Simulation summary

RhCu (space group P-6m2) was studied in DFT-r2SCAN, where its DOS near E_F (about ±0.2 eV) equals 0.962 states/eV per atom, its mean magnitude of the group velocity on the Fermi surface equals 3.961 10⁵ m/s, its spin polarization P close to the Fermi level equals -45.98 % and its maximum site-projected spin moment equals 0.596 Bohr magnetons.

Within DFT-PBEsol, MoFe₆Co (space group P-6m2) is found to have a ρ_calc of 9.650 g/cm3, an average nearest-neighbour interatomic distance of 2.402 angstrom, a unit-cell edge length a of 4.979 angstrom, a c of 3.926 angstrom and a Fe-site bond length averaged over the 12 nearest neighbours of 2.460 angstrom.

GaAl₃N₄ (space group P-43m) (at a pressure of 12 GPa) was studied in GW (G0W0 from PBE), where its calculated E_g (direct) equals 4.864 eV. Measurements on Al0.75Ga0.25N (alloy, wurtzite, P63mc) find a band gap of 5.25 eV (film, 300 K, deep-UV photoluminescence).

Within DFT-PBEsol, Sc₂Cd₃SnO₈ (space group Cm) (+2% uniaxial deformation along [001]) is found to have a hole effective mass m_h* harmonically averaged over directions of 3.972 m_e, a strain-induced change in total energy of 1.455 meV per atom and a uniaxial stress (tension positive) of 1.843 GPa.